Calculated properties

Ru4GeSi3 (Pm) by PBEsol -> density 8.547 g/cm³, mean distance to the nearest neighbour 2.444 Å, lattice constant a 5.795 Å, lattice constant b 2.957 Å, lattice constant c 6.362 Å, β of the conventional cell 90.29 °
Cd3Al (P4/mmm) by r2SCAN -> computed band gap 0.00 eV
CdI2-type hafnium(IV) selenide by rev-vdW-DF2 (remark: without LO-TO splitting) -> highest zone-center phonon frequency 215 cm⁻¹
GeSi2N4 (P21/m), -1% biaxial strain in the (010) plane by revPBE -> computed band gap 3.80 eV
ordered Cd<sub>0.5</sub>Zn<sub>0.5</sub>Se (P-4m2, #115) by PBE+D3(BJ) -> volume 25.8 Å³ per atom
VOSe (Cmmm) by PBEsol -> density of states within about 0.2 eV of the Fermi level 0.464 states/eV per atom, spin polarisation near the Fermi level 67.53 %, largest spin moment on one atom 1.381 μB
B<sub>2</sub>CS (R3m, #160), (11-20) biaxial strain, ε = -1.2% by PBEsol -> strain normal to the (11-20) plane 0.350 %
copper aluminium ditelluride (R-3m, #166) by WC -> density of states within about 0.2 eV of the Fermi level 0.472 states/eV per atom, mean Fermi velocity 5.593 10⁵ m/s
NbScCa<sub>2</sub>O<sub>6</sub> (P4/mmm, #123) by PBEsol -> lattice constant a 3.987 Å, lattice constant c 8.031 Å, density 4.084 g/cm³, mean distance to the nearest neighbour 2.099 Å
Ga<sub>5</sub>InN<sub>6</sub> (Cm, #8) by PET-OMAD-S (machine-learned potential) -> volume 12.0 Å³ per atom
Pb2SnTiO6 (R3m) by RPBE (remark: doubtful: it includes the strain energy of another functional's geometry) -> energy relative to the Pmm2 structure 7.78 meV/atom
yttrium monoaluminate (Imma, #74), (001) biaxial strain, ε = +1% by GLLB-SC -> mean electron effective mass 0.84 electron masses
GaAuO<sub>2</sub> (P4mm, #99) by LDA (remark: doubtful) -> density of states within about 0.2 eV of the Fermi level 0.340 states/eV per atom
Bi<sub>3</sub>Sr<sub>2</sub>Na<sub>5</sub> (I4/mmm, #139) by PET-OMat-S (machine-learned potential) -> elastic constant C44 11.20 GPa, Poisson's ratio (Hill average) 0.264, longitudinal speed of sound in a polycrystal 2.699 km/s, transverse speed of sound in a polycrystal 1.529 km/s, elastic Debye temperature 152.8 K
ordered CdS<sub>0.5</sub>Se<sub>0.25</sub>Te<sub>0.25</sub> (Cm, #8), ε<sub>biax</sub> = -3% in the (001) plane, all other strains zero by LDA -> computed smallest direct gap 0.270 eV
PtSSe, sheet, +3% biaxial strain in its plane by PBE -> mean distance to the nearest neighbour 2.463 Å, height between the outermost atoms 2.509 Å, shortest distance from Pt to its first shell of neighbours 2.429 Å, longest distance from Pt to its first shell of neighbours 2.548 Å
CoPdSi (Amm2, #38) by r²SCAN+rVV10 -> net magnetic moment 0.34 μB per atom
macedonite (lead(II) titanate) by optB88-vdW (remark: without LO-TO splitting) -> highest zone-center phonon frequency 620 cm⁻¹ [observed: highest zone-centre phonon = 794 cm⁻¹ (tetragonal, single crystal, A1(LO3) mode, Raman)]
gallium monoarsenide, (110) biaxial strain, ε = -0.75% by PBE -> computed smallest direct gap 0.205 eV [observed: unstrained GaAs (zincblende, F-43m): band gap = 1.42 eV (298 K)]
NbMn2 (P63/mmc), -1% uniaxial strain along [11-20] by PBE -> volume 13.1 Å³ per atom
Fe<sub>2</sub>SrP<sub>4</sub>O<sub>14</sub> (P-1, #2), ferromagnetic (001) planes stacked antiferromagnetically by PBE -> computed band gap 0.89 eV
TlPbI2Br (P4/mmm) by MACE-MPA-0 (machine-learned potential) -> formation energy -0.79 eV per atom
ZrFe6Ga6 (Immm) by PBE -> net magnetic moment 0.79 μB per atom
nickelous bromide, isolated sheet by rSCAN -> largest spin moment on one atom 1.519 μB
Zr<sub>2</sub>PbBaO<sub>6</sub> (Pmm2, #25), ε<sub>biax</sub> = +3% in the (001) plane, all other strains zero by PBE -> energy relative to the unstrained cell 23.82 meV/atom, mean in-plane stress, positive in tension 8.160 GPa
RhHfGe (P-62m, #189), ε<sub>biax</sub> = -3% in the (0001) plane, all other strains zero by PBEsol -> density of states within about 0.2 eV of the Fermi level 0.549 states/eV per atom, energy relative to the unstrained cell 42.54 meV/atom, mean in-plane stress, positive in tension -15.32 GPa
Sb2STe2, sheet, +1.5% biaxial strain in its plane by PBE+D2 (remark: doubtful: the k-points may have missed a band edge, or a crossing of bands) -> electron affinity 4.95 eV
NaCl-type yttrium monoantimonide, under 1.5 GPa pressure by PW91 -> density of states within about 0.2 eV of the Fermi level 0.143 states/eV per atom
indium(II) telluride (P6<sub>3</sub>/mmc, #194), +1.5% uniaxial strain parallel to [11-20] by PBE+D3(BJ) -> computed smallest direct gap 0.216 eV [observed: InTe (P63/mmc): band gap = 2.1 eV (film, 1 layer, scanning tunnelling spectroscopy)]
PbSi<sub>5</sub>C<sub>4</sub>Ge<sub>2</sub> (R3, #146) by mBJ -> hole mass (harmonic mean over directions) 0.436 m_e
PdHf<sub>2</sub> (I4/mmm, #139) by PBE -> volume 19.5 Å³ per atom [observed: volume = 19.48 Å³/atom (diffraction)]
ordered NaTa<sub>0.5</sub>Nb<sub>0.5</sub>O<sub>3</sub> (P4/mmm, #123) by HSE06@PBE -> computed band gap 3.53 eV